Computed values

With r2SCAN, Reuss's bound at 300 K, we obtain for YThB5 (P21/c) a bulk modulus in the Reuss approximation at T = 300 K from the r2SCAN meta-GGA of 135.7 GPa.
Calculations on AlB2-type VB₂ with r2SCAN, Reuss's bound at 300 K yield a bulk modulus in the Reuss approximation at T = 300 K from the r2SCAN meta-GGA of 279.8 GPa. Experimentally, it has a bulk modulus of 262 GPa (high-pressure X-ray diffraction).
Calculations on KNa4Ca4V4O16F (I-4) with r2SCAN, Reuss's bound at 300 K yield a bulk modulus in the Reuss approximation at T = 300 K from the r2SCAN meta-GGA of 57.9 GPa.
With r2SCAN, Reuss's bound at 300 K, we obtain for Pd₁₆Se₇ (I-43m) a bulk modulus in the Reuss approximation at T = 300 K from the r2SCAN meta-GGA of 120.8 GPa.